Simulation summary

r2SCAN meta-GGA gives Co2FeSi (space group F-43m) a site magnetic moment (max.) of 2.22 μB, a J_s of 1.43 T, a magnitude of the spin polarisation of the Fermi-level density of states of 44 % and an energy of the lowest non-ferromagnetic order relative to the ferromagnetic state of 109 meV per magnetic atom. In the lab, Co2FeSi (L21, Fm-3m) shows a saturation magnetisation of 1.508 T. In the lab, Co2FeSi (L2_1 full Heusler, Fm-3m) shows an ordered moment of 2.6 μB (for Fe, 300 K, XMCD at L2).